Relaxed structures from a DFT study of Si on S's site in ZnS (F-43m)

They can include metastable forms and reference structures, such as a clean host or a free molecule. Learned potentials proposed many of the starting structures, and made any amorphous part.

A periodic cell (S26SiZn27, charge +1, net moment 3 μB), relaxed in DD-RSH-CAM:
54
Lattice="-8.0852 0 8.0852 0 8.0852 8.0852 -8.0852 8.0852 0" pbc="T T T"
Zn -5.388 2.695 2.694
Zn -2.694 5.4 2.705
Zn -0.138 2.839 2.833
Zn -5.244 7.944 2.837
S -4.042 4.046 4.04
S -6.763 6.725 4.052
S -9.443 9.402 4.057
Zn -2.693 2.716 5.388
Zn -5.377 5.4 5.388
Zn -0.01 5.4 5.39
Zn -8.077 8.09 5.422
Zn -2.693 8.081 5.389
Zn -5.389 10.781 5.414
S -6.758 4.058 6.72
S -9.434 6.729 6.732
S -4.04 6.74 6.737
S -12.11 9.402 6.723
S -6.73 9.434 6.745
S -9.428 12.129 6.738
Zn -5.247 2.839 7.944
Zn -0.14 7.945 7.942
Zn -8.08 5.42 8.085
Zn -2.691 5.4 8.071
Zn -10.744 8.091 8.088
Zn -5.391 8.088 8.087
Zn -8.082 10.781 8.085
Zn -2.716 10.781 8.085
Zn -5.392 13.447 8.087
S -9.447 4.059 9.407
S -12.114 6.724 9.403
S -6.735 6.74 9.432
Si -14.821 9.445 9.43
S -9.422 9.434 9.437
S -4.048 9.434 9.427
S -6.734 12.115 9.433
S -12.107 12.143 9.457
S -9.441 14.81 9.462
Zn -5.39 5.42 10.778
Zn -8.081 8.088 10.776
Zn -2.726 8.092 10.776
Zn -10.753 10.781 10.779
Zn -8.079 13.447 10.776
S -9.43 6.74 12.127
S -6.74 9.434 12.12
S -12.111 9.455 12.141
S -14.796 12.143 12.145
S -9.43 12.126 12.129
S -12.119 14.814 12.133
Zn -5.392 8.092 13.441
Zn -8.082 10.781 13.451
Zn -10.778 13.472 13.474
S -9.444 9.455 14.808
S -12.123 12.126 14.821
S -14.791 14.81 14.81

A periodic cell (S26SiZn27, charge -2), relaxed in DD-RSH-CAM:
54
Lattice="-8.0852 0 8.0852 0 8.0852 8.0852 -8.0852 8.0852 0" pbc="T T T"
Zn -5.386 2.702 2.697
Zn -8.089 5.42 2.702
Zn -10.751 8.081 2.698
S -4.04 4.049 4.04
S -6.732 6.71 4.067
S -9.472 9.432 4.084
Zn -8.079 2.694 5.433
Zn -2.693 2.707 5.388
Zn -5.396 5.406 5.383
Zn -13.469 8.082 5.418
Zn -8.086 8.081 5.361
S -6.716 4.078 6.702
S -9.42 6.724 6.743
S -4.037 6.744 6.731
S -12.081 9.432 6.697
S -6.736 9.431 6.734
S -9.43 12.134 6.738
Zn -10.736 2.694 8.086
Zn -8.078 5.349 8.089
Zn -13.466 5.419 8.076
Zn -2.69 5.407 8.087
Zn -16.118 8.127 8.136
Zn -10.803 8.079 8.079
Zn -5.385 8.086 8.081
Zn -13.489 10.753 8.104
Zn -8.085 10.788 8.08
S -12.1 6.709 9.434
S -6.733 6.732 9.435
S -9.434 9.432 9.43
S -4.037 9.429 9.436
Si -14.825 9.475 9.428
S -6.735 12.129 9.432
S -12.085 12.163 9.416
S -9.457 14.792 9.429
S -9.466 4.076 9.451
Zn -13.527 8.13 10.723
Zn -10.782 5.407 10.772
Zn -8.088 8.086 10.781
Zn -16.149 10.751 10.761
Zn -10.816 10.783 10.781
Zn -13.474 13.436 10.777
S -9.433 6.743 12.131
S -12.106 9.417 12.146
S -6.733 9.428 12.13
S -9.422 12.108 12.128
S -12.131 14.814 12.123
S -14.836 12.163 12.163
Zn -13.473 10.782 13.433
Zn -8.078 5.404 13.478
Zn -10.78 8.115 13.471
Zn -10.777 13.467 13.475
S -9.451 9.413 14.801
S -12.127 12.107 14.827
S -14.825 14.793 14.796

A periodic cell (S26SiZn27, charge -1, net moment 1 μB), relaxed in DD-RSH-CAM:
54
Lattice="-8.0852 0 8.0852 0 8.0852 8.0852 -8.0852 8.0852 0" pbc="T T T"
Zn -8.087 5.403 2.696
Zn -2.689 5.372 2.694
Zn -10.731 8.102 2.679
Zn -5.387 8.058 2.712
S -4.033 4.02 4.048
S -9.385 9.479 3.997
S -6.73 6.685 4.079
Zn -8.073 8.101 5.346
Zn -10.777 5.397 5.39
Zn -5.384 5.373 5.393
Zn -13.484 8.102 5.431
Zn -2.692 8.075 5.389
Zn -10.779 10.74 5.388
Zn -8.089 13.457 5.383
S -6.775 4.082 6.714
S -4.039 6.717 6.736
S -9.454 6.793 6.718
S -6.731 9.43 6.731
S -9.437 12.104 6.73
S -12.171 9.481 6.781
Zn -13.468 5.403 8.082
Zn -8.111 5.434 8.058
Zn -10.826 8.103 8.098
Zn -5.381 8.085 8.077
Zn -8.081 10.778 8.085
Zn -10.783 13.457 8.081
Zn -8.084 16.14 8.066
Zn -5.483 2.82 8.166
S -9.446 4.077 9.398
S -12.095 6.691 9.444
S -6.735 6.741 9.432
Si -14.821 9.321 9.431
S -9.436 9.431 9.436
S -4.034 9.431 9.427
S -6.735 12.124 9.432
S -9.462 14.775 9.421
S -12.107 12.163 9.468
Zn -7.988 2.819 10.7
Zn -8.09 8.085 10.786
Zn -10.801 10.767 10.798
Zn -5.389 10.779 10.777
Zn -13.444 13.521 10.805
S -9.431 6.717 12.126
S -6.739 9.431 12.133
S -9.435 12.12 12.128
S -12.1 14.878 12.148
S -12.1 9.402 12.155
S -14.778 12.168 12.151
Zn -13.451 10.768 13.457
Zn -8.103 10.768 13.493
S -9.454 9.401 14.795
S -12.118 12.12 14.822
S -14.824 14.768 14.783
Zn -10.754 10.767 16.151

A periodic cell (S26SiZn27, charge +2, net moment 2 μB), relaxed in DD-RSH-CAM:
54
Lattice="-8.0852 0 8.0852 0 8.0852 8.0852 -8.0852 8.0852 0" pbc="T T T"
Si -7.465 9.122 2.096
Zn -5.315 7.943 2.88
S -9.039 9.305 3.67
S -4.003 3.982 3.982
S -6.717 6.554 4.084
Zn -5.347 5.264 5.421
Zn -7.965 8.004 5.404
Zn -2.699 8.046 5.417
Zn -5.355 10.76 5.425
Zn -2.74 2.8 5.451
S -4.021 6.642 6.737
S -9.427 6.771 6.685
S -12.07 9.395 6.704
S -6.691 9.388 6.726
S -9.356 12.063 6.72
S -6.782 3.965 6.761
Zn -5.183 2.853 7.895
Zn -8.058 5.472 8.031
Zn -0.164 7.944 8.032
Zn -5.349 8.036 8.065
Zn -10.728 8.073 8.11
Zn -8.032 10.708 8.094
Zn -2.709 10.764 8.068
Zn -10.794 13.347 8.063
Zn -5.388 13.452 8.102
S -9.526 4.196 9.329
S -6.711 6.728 9.429
S -12.176 6.794 9.418
S -9.407 9.406 9.44
S -4.007 9.389 9.405
S -6.701 12.069 9.417
S -9.458 14.641 9.433
S -12.134 12.045 9.497
Zn -2.692 8.006 10.682
Zn -5.378 10.709 10.745
Zn -8.122 3.36 10.84
Zn -10.828 5.486 10.781
Zn -5.316 5.47 10.776
Zn -8.065 8.064 10.78
Zn -10.746 10.704 10.813
Zn -8.071 13.336 10.784
S -9.423 6.735 12.139
S -6.724 9.409 12.121
S -12.057 14.855 12.145
S -12.123 9.402 12.165
S -9.44 12.07 12.154
S -14.699 12.282 12.248
Zn -5.396 8.076 13.443
Zn -8.07 5.485 13.547
Zn -8.099 10.707 13.46
Zn -10.762 13.449 13.477
S -9.448 9.405 14.84
S -12.12 12.135 14.834
S -14.787 14.879 14.891

A periodic cell (S26SiZn27, charge +1, net moment 1 μB), relaxed in DD-RSH-CAM:
54
Lattice="-8.0852 0 8.0852 0 8.0852 8.0852 -8.0852 8.0852 0" pbc="T T T"
Zn -5.402 5.394 0.019
Zn -8.065 5.42 2.675
Zn -2.702 5.365 2.686
Zn -5.276 8.105 2.84
Zn -0.29 2.974 2.974
S -4.023 3.991 4.04
S -9.433 9.367 4.045
S -6.715 6.728 4.051
Zn -10.781 5.403 5.38
Zn -5.362 5.384 5.355
Zn -2.682 8.007 5.376
Zn -8.038 8.056 5.421
Zn -10.804 10.73 5.421
Zn -5.353 10.752 5.433
Zn -8.068 13.452 5.403
S -6.783 4.089 6.676
S -4.035 6.7 6.738
S -9.451 6.754 6.736
S -6.727 9.425 6.747
S -9.424 12.08 6.725
S -12.187 9.392 6.794
Zn -5.309 2.93 7.956
Zn -2.746 10.763 8.043
Zn -8.078 5.44 8.066
Zn -10.769 8.074 8.13
Zn -5.375 8.069 8.07
Zn -8.074 10.769 8.099
Zn -10.746 13.465 8.069
Si -14.59 9.171 9.218
S -9.434 4.024 9.37
S -6.74 6.745 9.428
S -9.43 9.43 9.443
S -4.052 9.429 9.419
S -6.739 12.125 9.435
S -9.428 14.829 9.405
S -12.123 6.72 9.453
S -12.097 12.153 9.457
Zn -2.726 8.062 10.73
Zn -5.382 5.433 10.761
Zn -8.09 8.084 10.783
Zn -10.755 10.781 10.794
Zn -5.402 10.773 10.769
S -9.406 6.681 12.11
S -6.749 9.434 12.122
S -14.766 12.103 12.125
S -9.432 12.174 12.103
S -12.134 14.836 12.13
S -12.039 9.451 12.203
Zn -8.112 10.794 13.424
Zn -5.432 8.078 13.454
S -9.511 9.467 14.726
S -12.137 12.165 14.822
S -14.833 14.816 14.827
Zn -8.229 8.125 16.031

A periodic cell (S26SiZn27, net moment 2 μB), relaxed in HSE06 with forces of up to 0.12 eV/Å left:
54
Lattice="-8.0852 0 8.0852 0 8.0852 8.0852 -8.0852 8.0852 0" pbc="T T T"
Zn -8.068 5.436 2.676
Zn -2.703 5.38 2.688
Zn -0.081 2.76 2.782
S -4.041 4.015 4.039
S -6.712 6.731 4.056
S -9.436 9.39 4.054
Zn -10.77 5.397 5.394
Zn -5.391 5.379 5.374
Zn -2.701 8.034 5.38
Zn -8.058 8.061 5.404
Zn -10.78 10.767 5.384
Zn -8.082 13.468 5.394
S -6.753 4.04 6.714
S -4.049 6.71 6.738
S -12.116 9.393 6.725
S -6.731 9.429 6.741
S -9.435 12.107 6.731
S -9.425 6.73 6.753
Zn -5.319 2.757 7.986
Zn -13.488 5.436 8.102
Zn -8.075 5.386 8.093
Zn -10.776 8.066 8.115
Zn -5.384 8.083 8.079
Zn -8.081 10.781 8.086
Zn -10.771 13.472 8.08
S -9.442 4.033 9.42
S -6.73 6.731 9.433
Si -14.808 9.361 9.439
S -9.429 9.432 9.436
S -4.043 9.427 9.427
S -12.119 12.117 9.435
S -6.741 12.133 9.428
S -9.429 14.833 9.396
S -12.12 6.735 9.463
Zn -5.387 5.39 10.777
Zn -8.09 8.081 10.778
Zn -2.696 8.069 10.754
Zn -10.763 10.784 10.795
Zn -5.4 10.779 10.766
Zn -13.415 8.168 10.862
S -9.426 6.71 12.121
S -6.743 9.427 12.12
S -14.802 12.117 12.142
S -9.422 12.163 12.103
S -12.124 14.813 12.12
S -12.059 9.456 12.197
Zn -8.101 10.79 13.442
Zn -5.408 8.069 13.459
Zn -13.447 10.786 13.506
S -9.504 9.461 14.739
S -12.136 12.164 14.841
S -14.846 14.828 14.812
Zn -8.162 8.177 16.068
Zn -10.795 10.784 16.155

A periodic cell (S26SiZn27, net moment 2 μB), relaxed in DD-RSH-CAM:
54
Lattice="-8.0852 0 8.0852 0 8.0852 8.0852 -8.0852 8.0852 0" pbc="T T T"
Zn -8.066 5.44 2.667
Zn -2.707 5.376 2.686
Zn -0.07 2.764 2.792
S -4.042 4.013 4.04
S -6.719 6.733 4.057
S -9.433 9.39 4.056
Zn -10.768 5.397 5.399
Zn -5.392 5.376 5.372
Zn -2.707 8.028 5.371
Zn -8.059 8.062 5.411
Zn -10.782 10.757 5.383
Zn -8.083 13.462 5.391
S -6.757 4.041 6.709
S -4.049 6.708 6.736
S -12.119 9.391 6.726
S -6.728 9.434 6.742
S -9.441 12.107 6.726
S -9.423 6.729 6.76
Zn -5.314 2.765 7.98
Zn -13.493 5.44 8.107
Zn -8.07 5.383 8.099
Zn -10.775 8.067 8.116
Zn -5.383 8.08 8.078
Zn -8.084 10.781 8.083
Zn -10.775 13.464 8.08
S -9.439 4.035 9.426
S -6.729 6.734 9.438
Si -14.826 9.363 9.423
S -9.429 9.435 9.438
S -4.042 9.427 9.425
S -12.121 12.117 9.44
S -6.742 12.13 9.426
S -9.433 14.834 9.388
S -12.122 6.741 9.464
Zn -8.09 8.081 10.781
Zn -2.691 8.071 10.752
Zn -10.757 10.789 10.798
Zn -5.399 10.775 10.764
Zn -13.468 13.477 10.781
Zn -13.408 8.157 10.877
S -9.428 6.707 12.118
S -6.743 9.429 12.121
S -14.795 12.122 12.148
S -9.416 12.173 12.102
S -12.117 14.816 12.12
S -12.063 9.467 12.195
Zn -8.103 10.787 13.44
Zn -5.406 8.068 13.458
Zn -13.441 10.793 13.516
S -9.513 9.46 14.731
S -14.846 14.824 14.805
S -12.132 12.172 14.854
Zn -8.17 8.157 16.048
Zn -10.788 10.782 16.16
